DFT results

r²SCAN+rVV10 gives Sn2Bi2STe4 [R3m] an E_form of -0.28 eV/atom.
BEEF-vdW gives LiTiPdTl intermetallic [F4̄3m, cubic] a conduction-band effective mass of 1.44 m_e.
PET-OMAD-S+D3(BJ) (machine-learned potential) gives Na₂HgBr₃Cl [Amm2, orthorhombic] an E_form of -1.32 eV/atom.
PET-OMat-S (machine-learned potential) gives LiMgAgTe₂ (lithium magnesium silver telluride) [I4̄m2, tetragonal] an atomic volume of 28.2 Å³ per atom.
GGA-PBEsol predicts that ZnPb₃S₂Se₂ [Pmm2, orthorhombic] has a calculated lowest direct bandgap of 0.146 eV.
GGA-PBEsol predicts that tungsten monohydride (WH) [P6₃/mmc, hexagonal] ((0001) in-plane biaxial strain of -1.5%) has an atomic volume of 8.6 Å³ per atom.
DD-RSH-CAM gives AgAlS2 [P3m1] a calculated energy gap of 3.07 eV. In the lab, AgAlS2 (I-42d) shows a band gap of 3.13 eV (single crystal, room-temperature gap).
HSE06 gives YRuZn intermetallic [P6̄m2, hexagonal] a calculated energy gap of 0.00 eV.